Simulation summary

crystal; symmetry; case; method; remark; result; observed
Zr3HfO8 (zirconium hafnium oxide); No. 123; -; LDA; -; volume per atom 10.5 Å3/atom; -
Cd2HgTe3 (cadmium mercury telluride); No. 156; -; Stillinger-Weber (force field); -; "Voigt–Reuss–Hill shear modulus 17.98 GPa; Young's modulus E in the Hill approximation 47.27 GPa; elastic modulus C11 68.71 GPa; elastic modulus C12 30.67 GPa; elastic modulus C13 28.24 GPa; elastic modulus C33 71.01 GPa"; -
CrTiVN3; P-3m1; -; PET-OMat-S (machine-learned potential); -; volume per atom 9.0 Å3/atom; -
HgPNI2; No. 38; under 3 GPa pressure; rev-vdW-DF2; -; volume per atom 26.5 Å3/atom; -
MgS; P63mc; -; PBEsol; without LO-TO splitting; ω_max(Γ) 414 cm^-1; MgS (Fm-3m): highest zone-centre phonon 240 cm⁻¹ (infrared spectroscopy)
BiAsTe2; No. 156; -; PBE+D3(BJ); -; "theoretical density 7.563 g/cc; mean nearest-neighbour distance 2.944 Å; unit cell dimension a 4.215 Å; cell length c 23.08 Å; Te-site bond distance averaged over the first neighbor shell 3.060 Å"; -
Hf3GeO8; No. 38; -; PBEsol; -; effective mass of electrons 0.60 m₀; -
CuGaS2; P3m1; +1% biaxial strain in the (0001) plane; PET-OMat-S (machine-learned potential); -; volume per atom 19.7 Å3/atom; unstrained CuGaS2 (I-42d): volume 18.72 Å³/atom (diffraction)
L12 AuCu3; Pm-3m; +3% uniaxial strain along [001]; AM05; without LO-TO splitting; ω_max(Γ) 247 cm^-1; -
intermetallic Fe3CoPt4Ni4; No. 25; +2% strain applied along the [100] axis; EAM (force field); -; "strain energy per atom 1.265 meV atom⁻¹; σ_uniaxial (tensile > 0) 1.715 GPa"; -
LaNaOS; No. 129; -; PBE; -; formation energy from the elements -2.30 eV atom⁻¹; -
simple cubic Sb; -; -; PBE; doubtful; "theoretical density 6.715 g/cc; mean nearest-neighbour distance 3.111 Å; average nearest-neighbor distance at the 6-coordinate Sb site 3.111 Å"; Sb (R-3m): density 6.62 g/cm³ (as-cast)
wurtzite AlN; P63mc; on the lattice of GaN; HSEsol; -; calculated band gap 4.81 eV; unstrained AlN (hexagonal, P63mc): band gap 5.9 eV (293 K)
NbReS2Se2; No. 156; -; r2SCAN+rVV10; doubtful: it includes the strain energy of another functional's geometry; formation energy from the elements -0.70 eV atom⁻¹; -
ZrMnAs (zirconium manganese arsenide); No. 62; -; PBE; -; net magnetic moment μ 0.68 μB per atom; -
CdPbSTe; No. 160; -; LDA; doubtful: the gap is so narrow that the bands may be crossed or inverted; calculated direct gap E_g,dir 0.885 eV; -